DFT results

[MACE-MPA-0 (machine-learned potential)] tetragonal ordered PdIn0.5Al0.5 [P4/mmm]: lowest optical phonon at the zone centre (negative if imaginary) = 74.65 cm⁻¹
[PBEsol] tetragonal ordered Ga0.25Al0.75N [I-42m]: shear modulus (Hill average) = 115.7 GPa, Young's modulus (Hill average) = 290.5 GPa, elastic constant C11 = 283.6 GPa, elastic constant C12 = 155.8 GPa, elastic constant C13 = 155.5 GPa
[HSE06] tetragonal CaAl2S4 [P-42m]: density = 2.113 g/cm³, mean distance to the nearest neighbour = 2.333 Å, lattice constant a = 5.169 Å, lattice constant c = 6.539 Å, mean distance from the Ca site to its 4 nearest neighbours = 2.713 Å
[LAK] Heusler FeCo2Ge [Fm-3m], +1.6% uniaxial strain along [111], other dimensions held: magnetic moment = 1.50 μB per atom; vs experiment: unstrained FeCo2Ge (full-Heusler, Fm-3m): saturation moment per atom = 1.385 μB
[PBEsol] cubic LiLuRuH6 [F-43m]: lowest optical phonon at the zone centre (negative if imaginary) = 166.1 cm⁻¹, mean electronic relative permittivity = 5.955, long-wavelength refractive index (mean over directions) = 2.440, birefringence (extraordinary less ordinary index) = 0.000
[SevenNet-l3i5 (machine-learned potential)] rhombohedral CdIrF6 [R-3]: volume = 16.1 Å³ per atom
[PBEsol] Cd4SSe3 [Pm], -0.8% biaxial strain in the (001) plane: volume = 27.0 Å³ per atom
[optB86b-vdW+SOC] cubic LuIr4Au [F-43m], with the lattice vectors of LuNi4Au: density of states within about 0.2 eV of the Fermi level = 0.795 states/eV per atom
[SevenNet-l3i5 (machine-learned potential)] tetragonal Ta4WCr [P4/mmm]: formation energy = -0.04 eV per atom
[PBEsol] tetragonal Sc2TiZnC [P4/mmm]: bulk modulus = 117 GPa
[PET-MAD-S 1.6 (machine-learned potential)] rhombohedral Zn2GaAl3O8 [R-3m], under biaxial strain of -1.2% in the (0001) plane: mean lattice thermal conductivity at 300 K = 25.90 W/(m K), lattice thermal conductivity across the c axis at 300 K = 24.20 W/(m K), lattice thermal conductivity along the c axis at 300 K = 29.30 W/(m K), mean lattice thermal conductivity at 300 K with a single isotope of each element = 26.76 W/(m K)
[HISS] tetragonal Ba2Pb2SbSe2Br [I4/mmm]: volume = 35.7 Å³ per atom
[r2SCAN] BeCuAlSe3 [Cm]: density = 4.633 g/cm³, mean distance to the nearest neighbour = 2.284 Å, lattice constant a = 12.73 Å, lattice constant b = 3.833 Å, lattice constant c = 5.476 Å, β of the conventional cell = 115.5 °
[LDA] rhombohedral Y6BiO12 [R-3], [0001] axis strained by -2.4%, remaining dimensions unchanged: density of states within about 0.4 eV of the Fermi level = 0.556 states/eV per atom
[AM05] In4GaN5 [Immm]: volume = 11.9 Å³ per atom
[HSE06] rhombohedral CoNiGe4 [R-3m]: volume = 14.7 Å³ per atom
[MS0] rhombohedral BaSr2Ga3Sn3H3 [R3] (remark: doubtful: it includes the strain energy of another functional's geometry): formation energy = -0.55 eV per atom
[HSE06] Cd2Zn2S3Te [R3m]: formation energy = -0.73 eV per atom
[HSE06] orthorhombic Ca2Mg2AsTe2Cl [Imm2]: calculated smallest direct gap = 2.125 eV
[PBEsol] La2LiCuSi2 [P-6m2] (remark: doubtful: two programs disagree under PBEsol): Drude plasma energy (along c) = 1.387 eV, resistivity times mean free path, ρλ (along c) = 91.36 10⁻¹⁶ Ω m²
[HISS] trigonal Cu3Ir4Si2 [P-3m1]: volume = 12.5 Å³ per atom
[PET-OMat-S (machine-learned potential)] Co3TlAl2 [P4/mmm]: formation energy = -0.15 eV per atom
[LDA] HfSi [Cmcm]: formation energy = -0.90 eV per atom; vs experiment: HfSi (Pnma): formation enthalpy = -142 kJ/mol (298 K)
[PBEsol] tetragonal Zr5Nb3 [P4/mmm] (remark: without LO-TO splitting): highest zone-center phonon = 182 cm⁻¹
[DD-RSH-CAM] trigonal NaSnGaF6 [P312]: calculated band gap = 7.18 eV
[r²SCAN+SOC] hexagonal Zr2MoC [P-6m2]: volume = 16.8 Å³ per atom
[PET-OMat-S (machine-learned potential)] tetragonal MoGaO4 [I41md]: volume = 11.0 Å³ per atom
[HSE06] KAuSi2 [P4/mmm]: formation energy = 0.40 eV per atom
[r2SCAN] cubic ordered Mg0.75Cd0.25S [P-43m]: density = 2.791 g/cm³, mean distance to the nearest neighbour = 2.464 Å, lattice constant a = 5.714 Å, mean distance from S to its 4 nearest neighbours = 2.475 Å
[PBEsol] tetragonal Au3SnSb2 [I4/mmm]: density of states within about 0.2 eV of the Fermi level = 0.430 states/eV per atom
[AM05] rhombohedral TlInBi2S4 [R-3m], superlattice, 2/2 stacking: volume = 26.2 Å³ per atom
[revPBE0] SrB2PtO6 [R-3], at 2 GPa: calculated band gap = 4.85 eV